* sillenite Bi12TiO20: hybrid DFT (HSE06) single-crystal elastic constant C33 117 GPa, single-crystal elastic constant C44 18.1 GPa, single-crystal elastic constant C66 18.1 GPa; vs observed: C44 24 GPa (295 K)
* C14 GdRu2: BEEF-vdW spin moment per Gd atom 7.00 Bohr magnetons, spin moment per Ru atom 0.20 Bohr magnetons
* BiCdO2Cl [P21/m, No. 11], at the r2SCAN+rVV10 geometry: GLLB-SC calculated direct band gap 4.90 eV
* ReO3-type scandium fluoride: BEEF-vdW single-crystal elastic constant C33 220 GPa, single-crystal elastic constant C44 18.8 GPa, single-crystal elastic constant C66 18.8 GPa